Crystal	Space group	System	Theory	Volume per atom [Å^3/atom]	expt.
Ag4PtAu	P-3m1	1 + 1 superlattice	PET-MAD-S 1.6 (machine-learned potential)	17	-
NbTaAsP	Cm, No. 8	1/1 SL	r2SCAN	17	-
In4P2AsSb	I-4	-	PBEsol	28	-
BaSrAg4Al2	Amm2	1 + 1 superlattice	PBEsol	24	-
BaSrC4	Cm	1 + 1 superlattice	PET-OMat-S+D3(BJ) (machine-learned potential)	21	-
KBrF	I4/mmm, No. 139	-	PBEsol	23	-
AuCeGe	P6<sub>3</sub>mc, No. 186	-	PET-OMat-S (machine-learned potential)	23	volume 22.79 Å³/atom (diffraction)
Sc2NiPd	P4/mmm	4 + 4 superlattice	SevenNet-l3i5 (machine-learned potential)	17	-
Cd3MgSe4	R3m	-	r2SCAN	28	-
Ga<sub>6</sub>CdLiCa<sub>2</sub>	P-4m2, No. 115	2/2 SL	PET-MAD-S 1.6 (machine-learned potential)	20	-
Ti<sub>2</sub>Ge	I4/mcm, No. 140	-	PET-OMat-S (machine-learned potential)	16	-
IrGe	Pnma, No. 62	-	r2SCAN	16	volume 15.37 Å³/atom (diffraction)
ZnMgO<sub>2</sub>	P3m1, No. 156	3/3 SL	PBEsol	12	-
Sr<sub>2</sub>Ag<sub>2</sub>AsBi	P3m1, No. 156	-	PET-MAD-S 1.6 (machine-learned potential)	28	-
Al<sub>10</sub>WMo	P321, No. 150	2/2 SL	PET-OMat-S (machine-learned potential)	15	-
PdIr<sub>2</sub>CoSi<sub>2</sub>Ge<sub>2</sub>	P1, No. 1	2/2 SL	PBEsol	14	-